Computed values

Within hybrid DFT (HSE06), tetragonal BaO2 (I4/mmm) (+1.5% uniaxial strain along [001], other dimensions held) is found to have a calculated direct band gap of 3.794 eV.
Within GW (G₀W₀@HSE06), half-Heusler PdSbY is found to have a calculated direct band gap of 1.513 eV.
argon (#223) was studied in RS-DDH, where its calculated direct band gap equals 13.94 eV. As measured, Ar (fcc, Fm-3m) has a band gap of 14.2 eV.
ordered Mo0.25W0.75O3 (#6) (+1.6% biaxial strain in the (001) plane) was studied in hybrid DFT (HSE06), where its calculated direct band gap equals 2.178 eV, its energy relative to the unstrained structure equals 6.351 meV atom⁻¹ and its direction-averaged in-plane stress σip (positive for tension) equals 4.509 GPa.
Within GW (G₀W₀@r2SCAN), ScZn3InO6 (R3m) (at 8 GPa) is found to have a calculated direct band gap of 3.281 eV.
Within CAM-B3LYP, AgCdCsO2 (#12) is found to have a calculated direct band gap of 5.537 eV, a Voigt–Reuss–Hill shear modulus of 9.94 GPa, a Young's modulus E in the Hill approximation of 27.59 GPa, a Poisson's ratio (Hill) of 0.388, a speed of sound (longitudinal, polycrystalline) of 3.011 km s⁻¹ and a transverse elastic wave velocity in the polycrystal of 1.287 km s⁻¹.
tetragonal AgCl2Cs was studied in DFT-PBEsol, where its calculated direct band gap equals 2.497 eV.
monoclinic Ba2BiO6Ta (-1% uniaxial strain along [001]) was studied in GLLB-SC, where its calculated direct band gap equals 4.356 eV. Measurements on Ba2BiO6Ta (R-3) find a band gap of 3.2 eV (film, 40 nm, optical absorption).
indium(III) sulfide (#12) (on the lattice of Sc2S3) was studied in hybrid DFT (HSE06), where its calculated direct band gap equals 1.836 eV. When unstrained In2S3 (β, I41/amd) is measured, the smallest direct gap is 2.03 eV (300 K, optical).
ordered In0.4Ga0.6As0.2P0.8 (#160) was studied in PBE0, where its calculated direct band gap equals 1.700 eV.
Within M06-SX, As2Na2Th (#164) is found to have a calculated direct band gap of 2.242 eV.
AsAuBa2 (#225) (on the lattice of Ba2AuSb) was studied in HISS+SOC, where its calculated direct band gap equals 1.344 eV.
Within hybrid DFT (HSE06), BaBiPO6 (P312) is found to have a calculated direct band gap of 3.035 eV.
Within GW (G₀W₀@r2SCAN), MgZn4S3Se2 (R3m) (+2.4% uniaxial strain along [1-100]) is found to have a calculated direct band gap of 2.898 eV.
Within DFT (r2SCAN), KSSeTl (#24) is found to have a calculated direct band gap of 1.131 eV.
zinc(II) oxide (#186) (-0.5% biaxial strain in the (11-20) plane) was studied in MS0, where its calculated direct band gap equals 0.942 eV. In experiments on unstrained ZnO (wurtzite, P63mc), the band gap is 3.37 eV (bulk).
Within r2SCANh, In2Ga2AsSb3 (Pmm2) (-2% biaxial strain in the (100) plane) is found to have a calculated direct band gap of 0.409 eV.
ordered BaCaSi0.5Ge0.5Te4 (#6) was studied in DD-RSH-CAM, where its calculated direct band gap equals 1.692 eV.
LaO8Ta2Y (#3) (+2.4% biaxial strain in the (001) plane) was studied in DD-RSH-CAM, where its calculated direct band gap equals 7.060 eV.
Within HISS, Ag2HgSiSe4 (I-42m) (+4.5% shear strain between [110] and [001]) is found to have a calculated direct band gap of 1.448 eV, an energy relative to the unstrained structure of 3.461 meV atom⁻¹ and a τ of 0.957 GPa.
Within vdW-DF3-opt2, AlF5KRb (#47) (+3% shear strain between [010] and [100]) is found to have a calculated direct band gap of 6.067 eV.
Within hybrid DFT (HSE06), monoclinic copper germanium sulfide (-1.5% biaxial strain in the (001) plane) is found to have a calculated direct band gap of 1.366 eV, an energy relative to the unstrained structure of 4.105 meV atom⁻¹ and a direction-averaged in-plane stress σip (positive for tension) of -2.400 GPa. In experiments on unstrained Cu2GeS3 (Cc), the band gap is 1.59 eV (exciton photoluminescence).
Within DFT (LDA), AcAgOSe (#129) (+1% biaxial strain in the (110) plane) is found to have a calculated direct band gap of 0.947 eV.
Within hybrid DFT (HSE06), GaAl3Sb4 (P-43m) is found to have a calculated direct band gap of 1.323 eV.
Mg2N3V (#15) was studied in HISS+SOC, where its calculated direct band gap equals 2.255 eV.
Within M05-2X, ordered In0.2Al0.8P (#160) is found to have a calculated direct band gap of 5.024 eV.
Within MN15, ordered Sc0.5In0.5N (#141) (-0.75% biaxial strain in the (001) plane) is found to have a calculated direct band gap of 4.360 eV.
Within DFT (LDA), GaInS3 (#11) (on the lattice of InGaSe3) is found to have a calculated direct band gap of 1.100 eV. Experiment gives unstrained GaInS3 (P61) a band gap of 2.73 eV (imaging spectroscopic ellipsometry).
AsGaSiTe (#156) was studied in PBEsol0, where its calculated direct band gap equals 1.361 eV.
Within rMS-RPBEl, ordered Ga0.2Al0.8P0.2As0.8 (#44) (at 6 GPa) is found to have a calculated direct band gap of 1.662 eV.
Within DFT-PBEsol, rubidium azide (#140) (on the lattice of KN3) is found to have a calculated direct band gap of 4.194 eV.
AlAuS2 (#194) was studied in hybrid DFT (HSE06), where its calculated direct band gap equals 2.720 eV.